Computed values

r²SCAN gives Mn23Si6 (space group Fm-3m) an average volume per atom of 13.3 Å3/atom.
r²SCAN predicts that BaPbAc2Ni2Ru2O12 (space group R-3) has an average volume per atom of 12.6 Å3/atom.
r²SCAN+rVV10 gives AlC (space group R-3m) an average volume per atom of 11.3 Å3/atom.
r²SCAN gives SrCaAgF5 (space group P4/nmm) an average volume per atom of 14.5 Å3/atom.
r²SCAN+rVV10 gives Cu2Se3 (space group Pmn21) an average volume per atom of 19.6 Å3/atom.
Experiment gives CaAg2 (Imma) a volume of 23.05 Å³/atom (diffraction). r²SCAN+rVV10 predicts that CaAg2 (space group Imma) has an average volume per atom of 22.6 Å3/atom.
r²SCAN gives MgVO2 (space group P21/c) an average volume per atom of 9.5 Å3/atom.
r²SCAN predicts that Au2Al3Si5 (space group Cmcm) has an average volume per atom of 19.5 Å3/atom.
r²SCAN gives Zr3C (space group R-3c) an average volume per atom of 19.1 Å3/atom.
r²SCAN gives Sn5Si (space group P2/m) an average volume per atom of 32.7 Å3/atom.
r²SCAN+U predicts that MnGeO2(BO3) (space group P-1) has an average volume per atom of 9.2 Å3/atom.
r²SCAN+rVV10 gives PtOF2 (space group Cmmm) an average volume per atom of 14.9 Å3/atom.
r²SCAN predicts that Ca2MnAl3 (space group P4332) has an average volume per atom of 21.1 Å3/atom.
r²SCAN gives MnN2 (space group P-4m2) an average volume per atom of 12.6 Å3/atom.
r²SCAN+rVV10 predicts that HfSn3O5 (space group P21/c) has an average volume per atom of 15.2 Å3/atom.
r²SCAN+rVV10 predicts that Cu4PSe8 (space group P2/c) (non-spin-polarized) has an average volume per atom of 22.2 Å3/atom.